RPBE predicts that cubic CaAuBi (remark: without dispersion, so weakly bound layers or chains may lie too far apart) has a cell parameter a of 7.059 Å. Experimentally, it has a = 6.851 Å (diffraction). r²SCAN+rVV10 gives the etch step (*O)3Si(OH) + HF(g) + HF(g) → (*O)2SiF(OH) + *OH + HF(g) (HF breaking the Si-O back bond, with a second HF as the proton's relay) on α-cristobalite SiO₂(101) with 4.9 Q3 silanols per nm² (1.63 nm² cell) (remark: this method missed its lab check on barriers) an activation barrier relative to the adsorbed state of 1.39 eV, an E_TS relative to the separated reactants of 0.02 eV and a reverse activation barrier relative to the adsorbed products of 0.69 eV. r²SCAN+rVV10//rev-vdW-DF2 gives the reaction 1/2 [Al(N(CH3)2)3]2(g) + RuO4(g) + 11/2 H2(g) → RuAl(s) + 3 HN(CH3)2(g) + 4 H2O(g) (remark: this method missed its lab check, putting depositions too far uphill) an electronic energy change of the reaction, ΔE of -6.91 eV, a Δ_rG at 200 °C, p_i = 1 bar for every gas of -6.82 eV, a Δ_rG at 300 °C, p_i = 1 bar for every gas of -6.99 eV and a Δ_rG at 400 °C, p_i = 1 bar for every gas of -7.15 eV. r²SCAN gives an O atom (bonded to 2 Ga and 1 Zn; to 1 In and 2 Ga without the defect; 2.98 Å from the defect) at an O vacancy holding one H (charge -1; as H on metal; the missing O was bonded to 1 In, 1 Ga and 2 Zn; nearest metals Zn at 1.9 Å, Ga at 1.9 Å, Zn at 2.4 Å, In at 3.2 Å and Ga at 3.4 Å) in amorphous InGaZnO_x (In/Ga/Zn molar ratio 3/1/2) (remark: such values missed their lab check; a learned potential made the glass; it may ionize in a larger cell; metals trap two of the electrons, and in HSE06 such forms are almost never as stable as charge +1) a NQCC C_Q for ¹⁷O of 5.21 MHz and an asymmetry η_Q of the quadrupole coupling tensor of 0.30. rev-vdW-DF2 gives Ni₃C (space group #167) (remark: not checked against measurements) a ΔE_f of 0.04 eV/atom. Experimentally, Ni3C (hexagonal, R-3c) has a formation enthalpy of 36 kJ/mol (298 K). B3LYP-D4/C-PCM predicts that the second transition state in the aqueous cleavage of the Si-N bond of SiF2-NH in the ring SiF2NH(SiH2NH)2 (a cluster model of silicon nitride) by water (3 further explicit waters, in pure water, associative path; at this point: H transfer) has a Si–N(leaving group) distance of 1.761 Å and an imaginary frequency (absolute value) of 521 cm^-1. r²SCAN with semicore states gives an O atom (bonded to 2 In, 1 Ga and 1 Zn at 1.94 to 2.32 Å) in low-density amorphous InGaZnO₄ (4.75 g/cm³) (defect-free, quenched sample 3) (remark: such values missed their lab check; a learned potential made the glass) a NQCC C_Q for ¹⁷O of 1.92 MHz. harmonic transition-state theory on r²SCAN+rVV10//rev-vdW-DF2 gives AlH₃Cl* + IrCl₂* → AlH₂Cl* + IrHCl₂* on Ir(111) (remark: the same calculation in rev-vdW-DF2 missed its lab check on barriers; a bond is so stretched that an adsorbate may be little more than its pieces; the barrier may be far too high, as the path may not begin at the reactant's lowest pose; only an estimate, as no saddle converged) a log₁₀(k_1/s⁻¹), forward step, per site with θ = 1 for each adsorbed reactant, T = 200 °C of 7.3, a log₁₀(k_1/s⁻¹), forward step, per site with θ = 1 for each adsorbed reactant, T = 300 °C of 8.2, a log₁₀(k_1/s⁻¹), forward step, per site with θ = 1 for each adsorbed reactant, T = 400 °C of 8.8 and a log10 of the reverse rate coefficient in s⁻¹ per surface site at 300 °C, for unit coverages of the reacting species of 8.1. HISS + one-dimensional multiphonon theory with HSE06 coupling gives Sr on Hf's site next to interstitial H in monoclinic HfO2 (space group P21/c) (net spin 1 μB at charge -2 and 0 μB at charge -3) (remark: one charge is never the lowest (negative U); the pair isn't bound at some charges; one vibration describes it poorly; the host also self-traps holes; from an extrapolated curve; other routes probably dominate; near or past the s-wave limit, so it only shows fast capture; depends on where the coupling is taken; such values missed their lab check badly, and real capture can be far faster) a direct NMP hole capture cross section, 300 K, charge state -3 of 1.8e-18 cm². ωB97M-V//ωB97X-D3(BJ) gives the gas-phase dissociative ionization e⁻ + Hf(NMe2)3(OMe) → Hf(NMe2)2(OMe)⁺ + NMe2 + 2 e⁻ (remark: not checked against measurements) a thermochemical threshold E_th(0 K) of 9.55 eV. HSE06 on r²SCAN+rVV10 geometries predicts that polar orthorhombic (Pca21) ZrO₂ with Ca on 3.12% of the cation sites and compensating vacancies on 1.56% of the O sites ((001) film at -1% biaxial strain, one quasi-random Zr31CaO63 cell, uniform polarization reversal with oxygen crossing the cation planes, through Pbcm) (remark: not checked against measurements) has a ferroelectric switching energy barrier of 160.6 meV per formula unit. r²SCAN+rVV10 + SOC gives C adatom on freestanding monolayer 1T-SnS₂ (remark: depends on the cell's size; the same atoms are lower as another defect; such values missed their lab check) a (1-/2-) double acceptor level above the valence band of 2.72 eV, a (1-/2-) double acceptor level below the conduction band of -0.76 eV and a (-1/-2) charge transition level relative to the vacuum level of -4.39 eV. harmonic transition-state theory on optB88-vdW//rev-vdW-DF2 gives SiBr₂CH₃(ads) → CH₃(ads) + SiBr₂(ads) on TiSi(210) (Si termination, cell axes b < c < a) (remark: the same calculation in rev-vdW-DF2 missed its lab check on barriers) a log10(k_1/s⁻¹), forward step, T = 200 °C of -1.5, a log10(k_1/s⁻¹), forward step, T = 300 °C of 1.0, a log10(k_1/s⁻¹), forward step, T = 400 °C of 2.8 and a log10 of the reverse rate coefficient in s⁻¹ per surface site at 300 °C, for unit coverages of the reacting species of 7.3. LAK gives V_O in a TiN(001)/a-Ta₂O₅/TiN(001) stack (2.1 Å from the electrode's outer plane at interface 1, at a site bonded to 2 Ta + 1 Ti, 8.6×10¹³ per cm²) (remark: one site in one model; the oxide holds a little charge at the Fermi level; only its sign was checked against measurements) an electron barrier shift (positive for an increase in effective work function) of -0.15 eV. transition-state theory on rev-vdW-DF2//r²SCAN+rVV10 gives bis(ethylcyclopentadienyl)ruthenium adsorbed on a full inhibitor layer of N,N-dimethylaniline (bound by PhNMe2 → C8H10N* + ½ H2; 1.9 per nm²) on bare Ru(0001) (1.57 nm² cell) (remark: not checked against measurements; with estimated vibrations) a k_B T² d ln k_des/dT for molecular desorption at 250 °C of 0.62 eV, a lg(k_des/s⁻¹), molecular desorption, T = 150 °C of 10.8 and a lg(k_des/s⁻¹), molecular desorption, T = 250 °C of 12.3. scalar-relativistic PBE0 predicts that the Se–Au pair (neutral atoms, isolated) (lowest electronic state found, classical scattering by the repulsive part of the potential, by centre-of-mass energy) (remark: not checked against measurements) has a momentum-transfer cross section at 100 eV of 4.84 Å², a momentum-transfer cross section at 300 eV of 3.21 Å², a momentum-transfer cross section at 1000 eV of 1.83 Å² and a momentum-transfer cross section at 3000 eV of 1.01 Å².